{"compound": "hexagonal lead(II) telluride", "space_group": "P63/mmc, hexagonal", "system": "+1.6% uniaxial strain along [11-20]", "method": "GAM", "remark": "without LO-TO splitting", "highest-frequency Γ mode without LO–TO splitting [1/cm]": 94, "lab value": "unstrained PbTe (Fm-3m): highest zone-centre phonon = 31.7 cm⁻¹ (a transverse optical mode, at 300 K)"}
{"compound": "GaAl2Sb3", "space_group": "C222", "method": "PET-OMAD-S (machine-learned potential)", "elastic Debye temperature θ_D [K]": 265.8}
{"compound": "cubic F6MgTl2Zn", "space_group": "Fm-3m, cubic", "method": "mBJ", "hole eff. mass (directional harmonic avg.) [mₑ]": 1.944}
{"compound": "rhombohedral C3InLuN6", "space_group": "R3c, rhombohedral", "method": "CAM-B3LYP", "computed band-gap energy [eV]": 7.0}
{"compound": "cubic PdScSn", "space_group": "F-43m, cubic", "method": "DFT-HSE06", "volume per atom [A^3/atom]": 22}
{"compound": "rhombohedral AsB2In3Sb4", "space_group": "R3m, rhombohedral", "method": "PET-MAD-S 1.6 (machine-learned potential)", "remark": "without LO-TO splitting", "highest-frequency Γ mode without LO–TO splitting [1/cm]": 596}
{"compound": "monoclinic Cl8PbSn3", "space_group": "Cm, monoclinic", "method": "DFT-PBEsol", "bulk modulus B [GPa]": 19}
{"compound": "Cu2HgPbS4", "space_group": "I-42m", "method": "DFT-r2SCAN", "remark": "without LO-TO splitting", "highest-frequency Γ mode without LO–TO splitting [1/cm]": 296}
{"compound": "AgBS2", "space_group": "I-42d", "system": "-1% biaxial strain in the (001) plane", "method": "DFT-PBEsol", "volume per atom [A^3/atom]": 16}
{"compound": "orthorhombic Al5As4Sb", "space_group": "Immm, orthorhombic", "method": "SevenNet-0 (machine-learned potential)", "minimum optical phonon frequency ω_min at the Γ point (imaginary modes negative) [1/cm]": -33.63}
{"compound": "rhombohedral AsI6Li2Tl", "space_group": "R-3, rhombohedral", "method": "evGW0@r2SCAN", "computed band-gap energy [eV]": 3.2}
{"compound": "NbRu2Al", "space_group": "Fm-3m", "system": "+1.5% uniaxial strain along [111]", "method": "HISS", "remark": "doubtful", "computed lowest direct bandgap [eV]": 0.870}
{"compound": "orthorhombic BaBiCaSn", "space_group": "Pmmm, orthorhombic", "method": "DFT-r2SCAN", "remark": "without LO-TO splitting", "highest-frequency Γ mode without LO–TO splitting [1/cm]": 136}
{"compound": "orthorhombic AlLa2Ni8Si", "space_group": "Immm, orthorhombic", "method": "DFT-PBEsol", "elastic Debye temperature θ_D [K]": 379.3}
{"compound": "hexagonal Ag3LaNi2", "space_group": "P6/mmm, hexagonal", "method": "HSE03+SOC", "computed band-gap energy [eV]": 0.0}
{"compound": "Na2ScSbSe4", "space_group": "P2/m", "method": "DFT-r2SCAN", "remark": "without LO-TO splitting", "highest-frequency Γ mode without LO–TO splitting [1/cm]": 253}
{"compound": "orthorhombic GaN4Sc3", "space_group": "Cmmm, orthorhombic", "system": "-1.5% biaxial strain in the (010) plane, other dimensions held", "method": "DFT-PBEsol", "remark": "without LO-TO splitting", "highest-frequency Γ mode without LO–TO splitting [1/cm]": 693}
{"compound": "NiRh2Zn3", "space_group": "P4/mmm", "method": "r2SCAN+SOC", "N(E) within ~0.2 eV of E_F [states/eV per atom]": 0.438}
{"compound": "tetragonal Al3GaN2Sb2", "space_group": "P-4m2, tetragonal", "method": "PET-MAD-S 1.6 (machine-learned potential)", "formation enthalpy [eV atom⁻¹]": -0.6}
{"compound": "Mo4C3", "space_group": "R3m", "method": "DFT-HSE06", "computed band-gap energy [eV]": 0.0}
{"compound": "tetragonal CdGaZr4", "space_group": "I422, tetragonal", "method": "DFT-HSE06", "bulk modulus B [GPa]": 104}
{"compound": "rhombohedral Al5AsP2Sb2", "space_group": "R3m, rhombohedral", "method": "DFT-r2SCAN", "minimum optical phonon frequency ω_min at the Γ point (imaginary modes negative) [1/cm]": 44.92}
{"compound": "Na2MoOF5", "space_group": "I4mm", "method": "BEEF-vdW", "formation enthalpy [eV atom⁻¹]": -2.6}
{"compound": "SrCaSn2TeS3", "space_group": "Pm", "method": "DFT-r2SCAN", "remark": "doubtful", "directionally averaged long-wavelength refractive index": 2.683}
{"compound": "CaAu2P4", "space_group": "I4/mmm", "system": "on the lattice of CaNi2P4", "method": "vdW-DF3-opt1", "computed band-gap energy [eV]": 0.0}
{"compound": "monoclinic AsPV", "space_group": "C2/m, monoclinic", "method": "WC", "formation enthalpy [eV atom⁻¹]": -0.5}
{"compound": "LiScPtSi", "space_group": "F-43m", "system": "+2% biaxial strain in the (001) plane, other dimensions held", "method": "DSH", "computed band-gap energy [eV]": 1.2}
{"compound": "orthorhombic Al4NiPdY2", "space_group": "Amm2, orthorhombic", "system": "on the lattice of Y2PdAuAl4", "method": "DFT-PBEsol", "N(E) within ~0.2 eV of E_F [states/eV per atom]": 0.538}
{"compound": "trigonal Al3InN4", "space_group": "P3m1, trigonal", "method": "DFT-HSE06", "computed band-gap energy [eV]": 2.6}
{"compound": "trigonal As4GaIn3", "space_group": "P-3m1, trigonal", "system": "+1.5% shear strain between [1-100] and [0001]", "method": "DFT-r2SCAN", "remark": "doubtful", "N(E) within ~0.2 eV of E_F [states/eV per atom]": 0.359}
{"compound": "SrAgCu2", "space_group": "R-3m", "method": "DFT-r2SCAN", "N(E) within ~0.2 eV of E_F [states/eV per atom]": 0.369, "mean magnitude of the group velocity on the Fermi surface [10⁵ m/s]": 7.385, "Drude ħω_p (rms average over x, y and z) [eV]": 5.371, "ω_p (basal plane) [eV]": 6.140, "Drude plasma energy ħω_p along the c axis [eV]": 3.339, "directionally averaged resistivity–mean free path product [10⁻¹⁶ Ω m²]": 14.43}
{"compound": "Sn3S2Se4", "space_group": "P-3m1", "system": "+3% biaxial strain in the (0001) plane", "method": "HSE06+D3", "minimum optical phonon frequency ω_min at the Γ point (imaginary modes negative) [1/cm]": 16.01}